First-principles data

Hg substituting for Zn (site 2 of 2) in ZrPd5Zn4 (space group P4/mmm) (1 in 16) was studied in r2SCAN+SOC, where its D(E) averaged from about 0.4 eV below to about 0.4 eV above EF equals 0.419 states/eV per atom.

Within DFT-HSE06, the Mn(W) defect (site 1 of 3) in N3 W2 (space group No. 8) (1 of 12 replaced) (remark: doubtful: it includes the strain energy of another functional's geometry) is found to have a substitution energy of 3.6 eV.

C2 O1 Ti3 (space group No. 12) was studied in DFT-PBEsol, where its D(E) averaged from about 0.4 eV below to about 0.4 eV above EF equals 0.340 states/eV per atom.

The Se(Mg) defect in antifluorite Mg2C (3.85% Se doping) was studied in DD-r2SCANH (remark: doubtful: the cell's symmetry or starting geometry may have kept it from a lower structure), where its calculated largest energy gap near the Fermi level equals 1.588 eV and its calculated energy gap between occupied and unoccupied states equals 1.588 eV.

Ge1 La1 N1 Ni1 (space group No. 129) was studied in DFT-r2SCAN, where its heat of formation equals -1.0 eV atom⁻¹.

Within DFT-r2SCAN, the V(Ba) (q = 0) defect in Ba1 In2 Y1 (space group No. 123) (32-site supercell, all Δμ = 0 relative to the elemental phases) is found to have a formation energy E_f of 1.9 eV.

a (1 1 0)-oriented Co1 Mo1 Si1 surface (space group No. 216) (film 9.7 angstroms in thickness) was studied in DFT (LDA) (remark: doubtful: it includes the strain energy of another functional's geometry), where its surface energy equals 2.4 J m⁻².

Measurements on InSe (P63/mmc) find a band gap of 1.34 eV (as the energy of the lowest free exciton, at 17 K, by optical absorption, on a single crystal). beta-InSe (space group P63/mmc) was studied in GW (G₀W₀@r2SCAN), where its calculated largest energy gap near the Fermi level equals 1.444 eV and its calculated energy gap between occupied and unoccupied states equals 1.444 eV.

A neutral Ge-on-Si antisite (next to 4 Si) in SnGe2Si5 (space group P-42m) (32-atom cell, from the pure elements) was studied in DFT-HSE06 (remark: doubtful: it includes the strain energy of another functional's geometry), where its formation energy E_f equals 0.0 eV.

Within DFT-PBEsol, a film, in (010) orientation, of Al2 Ga1 Rh1 Sc3 Sn2 (approximately 12 Å in thickness, {10-10}-oriented with respect to the parent hexagonal axes) is found to have a lattice constant a of 4.110 Å, a lattice constant b of 6.954 Å, a mean distance to the closest neighbouring atom of 2.664 Å and a height difference Δz between the highest and lowest atoms of 10.35 Å.

a (0 1 0)-oriented Sc2 Te3 surface (space group No. 15) (film 18.3 angstroms in thickness) was studied in N12, where its electron affinity equals 4.3 eV.

Within DFT-PBEsol, the O(i) (q = 0) defect in Ir3 Sc5 (space group No. 193) (supercell of 32 atoms) is found to have a D(E) averaged from about 0.4 eV below to about 0.4 eV above EF of 0.750 states/eV per atom.